Computed values

r²SCAN predicts that orthorhombic Fe3Ni (Cmmm, #65) has a formation energy of -0.03 eV atom⁻¹. r²SCAN predicts that monoclinic Cd2Si3Se6S2 (P2, #3) has a formation energy of -0.62 eV atom⁻¹. HSE06 gives trechmannite (AgAsS2) a computed bandgap energy of 2.16 eV. When AgAsS2 (C2/c) is measured, the band gap is 1.95 eV (powder, diffuse reflectance absorption edge). HSE06 gives CsCuSiS4 (I4/mcm) a computed smallest direct gap of 1.95 eV. r²SCAN+rVV10 gives rhombohedral MgSb2Te2Se2 (R-3m, #166) (temperature: 300) a LTC in the direction of easiest heat flow at room temperature from the phonon Boltzmann equation at the r2SCAN level of 1.90 W/m-K, a direction-averaged phonon thermal conductivity of the isotopically pure crystal at room temperature from the Boltzmann transport equation with r2SCAN of 1.48 W/m-K, a four-phonon contribution to the total scattering rate of heat-carrying phonons at room temperature (BTE, r2SCAN) of 9.9 %, a MFP below which phonons contribute 50% of κ_lat at room temperature (r²SCAN, BTE) of 18.6 nm, a phononic thermal conductivity κph parallel to the crystallographic a axis at room temperature from the BTE at the r2SCAN level of 1.90 W/m-K and a κ_lat,b (300 K, BTE, r2SCAN) of 1.90 W/m-K. r²SCAN+rVV10 predicts that rhombohedral Ca3Y2Te3Se2 (R3m, #160) has a cell volume per atom of 28.2 Å³ per atom. r²SCAN predicts that rhombohedral CsTaO3 (R-3, #148) has a Debye-averaged speed of sound of 2.21 km s⁻¹, a maximum speed of sound in any direction of 5.37 km s⁻¹, a minimum sound velocity over all directions of 1.67 km s⁻¹, a polycrystalline acoustic impedance of 25.2 MRayl and a Cahill–Watson–Pohl κL,min at room temperature of 0.62 W/m-K. r²SCAN with the gap of HSE06, with independent particles predicts that RbGaS2 (C2/c) has an Im(ñ) of the film at 193 nm of 1.11 and a film n at 193 nm of 2.56. r²SCAN+rVV10 predicts that tetragonal Cs2Cu2In2Te5(110) surface (I-4, #82) has a surface energy of 0.31 J/m^2. r²SCAN gives trigonal Sc2TiC3(11-23) surface (P-3m1, #164) a surface energy of 0.65 J/m^2. r²SCAN+rVV10 gives tetragonal KBa3Bi4O12 (P-42m, #111) a magnetic moment of 0.00 μB/atom. r²SCAN+U predicts that the (2-1-13) surface of LuCu6Ta7O22 (R-3) has a surface energy of 1.14 J/m^2. r²SCAN, from the optical spectrum gives rhombohedral La2Cd17 (R-3m, #166) a conduction-electron plasma energy of 3.69 eV. r²SCAN+rVV10 predicts that monoclinic Hf(TeO3)2 (P21/c, #14) has a computed smallest direct gap of 3.93 eV. r²SCAN+DMFT at 600 K with U = 3.4 eV and a fixed double counting gives Co3Pt (I4/mmm) (u: 3.4, double counting: fixed, bands: r2scan, kelvin: 600) a change in resistivity ρ on lowering the assumed scattering rate from Γ to Γ/10 of 55 %. r²SCAN predicts that cubic ScPdHg2 (Fm-3m, #225) has a formation energy of -0.46 eV atom⁻¹. r²SCAN gives trigonal Be10O7N2 (P3m1, #156) a formation energy of -2.47 eV atom⁻¹. r²SCAN gives orthorhombic MgH2(001) surface (Cmce, #64) a surface energy of 0.03 J/m^2. r²SCAN+rVV10 predicts that TcGa2Sn (Cmce) has a hardening of the highest Raman-active phonon for 1% linear compression of 10.9 1/cm. r²SCANh predicts that monoclinic NaNb3O5F6 (C2/c, #15) has a computed bandgap energy of 4.56 eV. r²SCAN+U predicts that Mn6Ti5Ge7O30 (P-1) has a lowest optical phonon frequency at Γ of 89 1/cm. r²SCAN gives Na7BiMg2HgTeO12 (C2) a formation energy of -1.72 eV atom⁻¹. r²SCAN+rVV10 predicts that monoclinic Cs2CdSnSe4 (C2/c, #15) has a density of 4.77 g/cm³, an energy above the lowest-energy combination of other phases of -14 meV per atom and a cohesive energy of 3.17 eV atom⁻¹. HSE06+D3 predicts that trigonal NiCl2 (P-3m1, #164) has a dominant Raman peak frequency from the HSE06 hybrid functional of 275 1/cm, a dS/dΩ of the strongest Raman line with ω > 50 cm⁻¹ (HSE06) of 168.8 10⁻⁹ per cm and steradian, a HSE06 differential Raman cross section per unit volume summed over all non-LO lines above 50 cm⁻¹ of 199.8 10⁻⁹ per cm and steradian, an area of the most intense Raman band as a percentage of the total spectral area (HSE06) of 84 % and a highest Γ-point phonon frequency without LO–TO splitting (HSE06) of 286 1/cm. r²SCAN+rVV10 gives NaSiAsS (Amm2) a formation energy of -0.52 eV atom⁻¹. strained cells' levels (r²SCAN, without spin-orbit coupling) gives monoclinic Bi2AsS2 (C2/m, #12) a deformation potential E_def of the valence band of 1.3 eV. r²SCAN+rVV10 predicts that trigonal RbErHgCl6 (P312, #149) has a density of 3.89 g/cm³ and an energy above the lowest-energy combination of other phases of 46 meV per atom. r²SCAN gives tetragonal TiSn3O5 (P4mm, #99) an incompressibility of 52 GPa. r²SCAN with the gap of HSE06, with independent particles predicts that orthorhombic SrTa2N4 (Pnma, #62) has an Im(ñ) of the film at 193 nm of 1.45 and a film n at 193 nm of 2.11. HSE06 gives β-NaFeO2-type ZnGeN2 a computed smallest direct gap of 3.28 eV, a density of 6.06 g/cm³ and an energy above the lowest-energy combination of other phases of -201 meV per atom. Measurements on ZnGeN2 (Pna21) find a band gap of 3.2 eV. HSE06+D3 predicts that beta-As2Te3 (R-3m) has a static dielectric constant κ of 419.0. r²SCAN gives monoclinic Ti2NbB6 (C2/m, #12) a formation energy of -1.02 eV atom⁻¹.